Simulation summary

At the rVV10 level, C$_6$H$_4$Br$_2$O$_2$S (Pc) (ε$_{biax}$ = +2% in the (001) plane) (remark: doubtful) shows a hole effective mass (harmonic mean over directions) of 4.007 m_e. At the WC level, GeSiTa$_4$V$_6$ (P-3m1) (+2% equibiaxial strain in (0001), other strain components zero) shows a DOS within ~0.4 eV of E$_F$ of 1.141 states/eV per atom. According to SevenNet-0 (machine-learned potential), RbLi3Ga4H4 (Pm) (remark: doubtful: it relaxed to a cell whose proportions differ from the given one's by over 8%; without LO-TO splitting) has a highest-frequency Γ mode without LO–TO splitting of 1328 1/cm. According to DFT-r2SCAN, Ge$_2$Y (C2/m) has a theoretical density of 5.921 g/cm3, a mean nearest-neighbour (NN) spacing of 2.668 angstrom, an a-axis length of 10.52 angstrom, a b-axis lattice constant of 3.912 angstrom, a c-axis length of 6.590 angstrom and an interaxial angle β in the conventional cell of 104.4 degrees. According to BEEF-vdW, Ge$_2$Pd$_2$U (I4/mmm) has a magnetic moment per atom of 0.00 μ_B/atom. In experiments on Co2N (Pnnm), the volume is 9.52 Å³/atom (diffraction). At the SevenNet-l3i5 (machine-learned potential) level, dicobalt nitride (Co$_2$N) (Pnnm) shows a volume per atom of 9.2 Å³ per atom. At the MS-PBEl level, MgVO2 (C2/m) shows a volume per atom of 9.8 Å³ per atom. According to DFT-PBEsol, C$_2$Fe$_4$GeSc$_2$Si (Amm2) has a formation energy per atom of -0.53 eV atom⁻¹.